With PBE, we obtain for ordered Sn0.5Ge0.5Si2As4 in Pm a volume per atom of 25.8 Å³ per atom.
Calculations on wurtzite magnesium sulphide in P63mc (hexagonal wurtzite as starting point) with PBEsol yield a formation enthalpy of -1.42 eV per atom. In the lab, MgS (Fm-3m) shows a formation enthalpy of -345 kJ/mol, or -1.79 eV/atom (298 K, thermochemical tables).
Calculations on WNb in Pm-3m with r2SCAN yield a theoretical bandgap energy of 0.00 eV.
With BLYP, we obtain for Sr2BN2Br in R-3m a formation enthalpy of -1.57 eV per atom.
With r2SCAN+D3(BJ), we obtain for ordered Si0.25Ge0.75C in P-43m (+2% axial strain in the [001] direction) a me* of 0.37 m_0.
With PBEsol, we obtain for pyrite iron disulphide in Pa-3 a volume per atom of 12.6 Å³ per atom. Experiment gives it a volume of 13.25 Å³/atom (diffraction).
Calculations on ordered Sn0.25Ge0.75 in P3m1 (strained +3% in shear between [1-100] and [11-20]) with PBEsol yield a frequency of the lowest Γ-point optical mode (negative values denote imaginary frequencies) of 36.63 cm-1.
With PET-OMat-S (machine-learned potential), we obtain for ordered Hf0.5Zr0.5O2 in I41/a (strained +1.5% in shear between [110] and [001]) a strain energy of 0.101 meV/atom and a tangential stress of 0.208 GPa.